Calculated properties

orthorhombic Ba2SrGe6 (Immm) by r2SCAN → volume 30.6 Å³/atom
monoclinic GaAl7P3As5 (Pm), germanium at the aluminum position (site 6 of 7), on 1 of 14 sublattice sites by r2SCAN+D3(BJ)-ATM → substitution energy 2.20 eV
Ni6SnSe2 (I4mm), (100) surface, 3.6 Å film by SevenNet-0 (machine-learned potential) → surface energy 0.88 J/m2
monoclinic LuVO4 (C2/c), gold at the lutetium position, on 1 of 4 sublattice sites by mTASK → calculated widest gap near the Fermi level 1.759 eV, calculated gap between filled and empty levels 1.759 eV; vs observed: undoped LuVO4 (I41/amd): band gap 3.87 eV (luminescence excitation spectra)